DFT results

When C4 Ta3 Zr1 (P2₁/m, No. 11) is calculated with DFT (PBE), the volume is 11.6 Å³ per atom.

When the Pb_In defect (site 2 of 2) in Al1 Ga1 In2 Sb4 (P3m1, No. 156) (substituted fraction x = 1/8) is calculated with DFT (PBE) (remark: doubtful), the substitution energy is 0.82 eV.

We ran DFT (PBE) on a neutral Sb vacancy (site 5 of 5) in AlSb (P1) (30-atom cell, Sb-rich) (remark: doubtful: it includes the strain energy of another functional's geometry) and found that its formation energy is 1.17 eV.

When the neutral V_W defect in Mo3 N4 W1 (P3̄m1, No. 164) (32-atom supercell, elemental reference states) is calculated with DFT (r2SCAN), the formation energy is -0.83 eV.

We ran DFT (PBE) on the Gd1 Sb2 Y1 (112̄0) surface (R3̄m, No. 166) (d_slab = 4.4 Å) and found that its magnetic moment is 1.75 μB per atom.

We ran PBE+D4 on Cl6 Cs3 Ga1 (Fm3̄m, No. 225) (remark: doubtful: it includes the strain energy of another functional's geometry) and found that its formation energy is -1.74 eV per atom.

We ran r2SCAN+D3(BJ)-ATM on a two-dimensional structure of Bi1 Ir2 Nb1 S8 (Pmn2₁, No. 31) (1 ML) (remark: doubtful: it includes the strain energy of another functional's geometry) and found that its formation energy is -0.60 eV per atom.

We ran DFT (PBEsol) on the (11-20) surface of BaCaF4 (R-3m) (6.2 Å film) and found that its electron affinity is 0.88 eV.

When Co1 Mn2 Ni1 P2 (Pmn2₁, No. 31) is calculated with MACE-MPA-0 (machine-learned potential), the volume is 11.3 Å³ per atom.

When the hexagonal Pd₂Si (101̄0) surface (d_slab = 5.6 Å) is calculated with DFT (PBEsol), the density of states within about 0.2 eV of the Fermi level is 0.288 states/eV per atom.

We ran SCAN on a neutral Te-on-Se antisite (site 1 of 2) in a sheet of Ga6Se3Te2S (36-atom cell) (remark: doubtful) and found that its ionization energy is 5.99 eV.

We ran DFT (PBEsol) on the Mg2 Sc1 (101̄0) surface (P6₃/mmc, No. 194) (d_slab = 11.1 Å) and found that its surface energy is 0.92 J/m².

Measurements on GeSe2 (P21/c) find a formation enthalpy of -102 kJ/mol (by combustion calorimetry in fluorine). We ran PET-OMAD-S (machine-learned potential) on GeSe2 (P-3m1) (remark: doubtful: it includes the strain energy of another functional's geometry) and found that its formation energy is -0.17 eV per atom.

When the As3 Ga1 In2 (112̄0) surface (P3m1, No. 156) (d_slab = 4.3 Å) is calculated with hybrid DFT (HSE06), the computed band gap is 2.15 eV.

We ran DFT (LDA) on the Ni1 Pd1 Si2 (010) surface (Pmn2₁, No. 31) (d_slab = 16.1 Å) and found that its density of states within about 0.2 eV of the Fermi level is 0.401 states/eV per atom.

We ran DFT (PBE) on the (001) surface of TaNb2C3 (Immm) (19.0 Å film) and found that its mean distance to the nearest neighbour is 2.198 Å, its distance between the film's outermost nuclei is 17.38 Å and its shortest distance between two atoms is 2.090 Å.

When Al1 Cu2 In1 O16 W4 (C2, No. 5) is calculated with PBE+U (remark: doubtful: it includes the strain energy of another functional's geometry), the energy of mixing from CuInW2O8 and CuAlW2O8 in the C2/c structure is 11.64 meV/atom.

When the Al1 Pt3 (111) surface (Pm3̄m, No. 221) (d_slab = 4.5 Å) is calculated with MEAM (force field), the surface energy is 1.79 J/m².

We ran DFT (r2SCAN) on Rh1 Si3 Th1 (I4mm, No. 107) and found that its density of states within about 0.4 eV of the Fermi level is 0.338 states/eV per atom.

We ran DFT (PBEsol) on the neutral V_In defect in a sheet of Ga1 In1 Te2 (supercell of 36 atoms) and found that its height between the outermost atoms is 5.349 Å, its mean outward shift of the defect site's first shell of neighbours is -0.285 Å and its largest shift of a host atom is 0.510 Å.

When Al1 As1 Ga1 Sb1 (R3m, No. 160) is calculated with DFT (LDA), the computed smallest direct gap is 0.427 eV.

When Au3 Ca3 P1 Sb2 (P6̄, No. 174) is calculated with DFT (PBEsol), the lattice constant a is 7.289 Å and the lattice constant c is 4.288 Å.

When the Zn_Ga defect (5-fold site) in Ga3 Pt1 Y1 (I4̄m2, No. 119) (substituted fraction x = 1/15) is calculated with DFT (PBEsol), the substitution energy is 0.39 eV.

We ran DFT (PBE) on B6 La1 (Pm3̄m, No. 221) and found that its density of states within about 0.2 eV of the Fermi level is 0.128 states/eV per atom.

When the (001) surface of CuZn2As2O8 (P-1) (6.3 Å film) is calculated with PBE+D3(BJ), the computed band gap is 2.11 eV.

We ran DFT (r2SCAN) on the B2 NiMn (110) surface (Pm3̄m, No. 221) (d_slab = 8.3 Å) and found that its density of states within about 0.2 eV of the Fermi level is 0.552 states/eV per atom, its spin polarisation near the Fermi level is -47.68 % and its largest spin moment on one atom is 3.967 μB.

We ran PBE+D3(BJ) on a two-dimensional structure of Mo1 Se4 Zr1 (Cm, No. 8) (2L) and found that its cleavage energy is 0.57 J/m².

We ran PET-MAD-S 1.6 (machine-learned potential) on Au1 Pd3 (Fm3̄m, No. 225) and found that its volume is 15.7 Å³ per atom.

Experimentally, PbTe (Fm-3m) has an ionisation energy of 4.9 eV (photoemission threshold). When the (001) surface of rock-salt PbTe (Fm-3m) (16.4 Å film) is calculated with DFT (PBE), the ionization energy is 4.63 eV.

In the lab, Mn1 S1 (α, Fm-3m) shows an ordered moment of 5 μB (for Mn, low temperature, neutron diffraction). When Mn1 S1 (R3̄m, No. 166) is calculated with PBE0, the computed widest gap near the Fermi level is 3.524 eV, the computed gap between filled and empty levels is 3.524 eV and the largest spin moment on one atom is 4.384 μB.

We ran HSE06@PBE on a sheet of W2MoS6 (Cm) (2 layers) and found that its computed band gap is 1.85 eV.

Measurements on bulk MoAlB (Cmcm) find a band gap of 0 eV (metallic, no gap). When the MoAlB MAB phase (001) surface (d_slab = 6.2 Å) is calculated with DFT (PBEsol), the computed band gap is 0.00 eV.